{"compound": "Hf3ZrTi4Si8", "space_group": "Pm", "system": "neutral Ti vacancy (site 1 of 4), 32-atom cell", "method": "GGA-PBEsol", "D(E) averaged from about 0.4 eV below to about 0.4 eV above E_F [states/eV per atom]": 0.439}
{"compound": "L12 Fe3Ni", "space_group": "Pm-3m", "system": "(111) surface, 8.0 Å film", "method": "GGA-PBE", "D(E) averaged from about 0.2 eV below to about 0.2 eV above E_F [states/eV per atom]": 1.216, "DOS spin polarization near E_F [%]": -37.40, "largest on-site spin moment [Bohr magnetons]": 2.666}
{"compound": "Si8 Ta1 W3", "space_group": "#47", "system": "neutral W vacancy (VW) (site 1 of 2), 24-atom supercell, elemental reference states", "method": "PET-MAD-S 1.6 (machine-learned potential)", "E_f [eV]": 4.11}
{"compound": "Ge2 Nb1 O8 Sc1", "space_group": "#82", "system": "neutral Ge vacancy (VGe) (site 1 of 2), 24-site supercell", "method": "GGA-PBEsol", "mean radial displacement of the defect's first coordination shell (positive outward) [Å]": 0.216, "maximum host-atom displacement [Å]": 0.255}
{"compound": "Co1 Fe1 Pt2", "space_group": "#47", "method": "EAM (force field)", "cell volume per atom [Å³ per atom]": 12.8}
{"compound": "C14 MgZn2", "system": "Li-for-Mg substitution (LiMg), 25% Li doping", "method": "r²SCAN", "D(E) averaged from about 0.4 eV below to about 0.4 eV above E_F [states/eV per atom]": 0.257}
{"compound": "Al1 Ga1 Mg1 O4", "space_group": "#160", "system": "neutral O vacancy (VO) (next to 3 Ga), 28-atom supercell, elemental reference states", "method": "RPBE+D3", "remark": "doubtful: it includes the strain energy of another functional's geometry", "E_f [eV]": 2.14}
{"compound": "rock-salt TiC(001) slab", "system": "t_film = 8.6 Å", "method": "r²SCAN", "workfunction [eV]": 4.43, "lab value": "work function = 3.8 eV ((001) face, experiment quoted from Oshima et al.)"}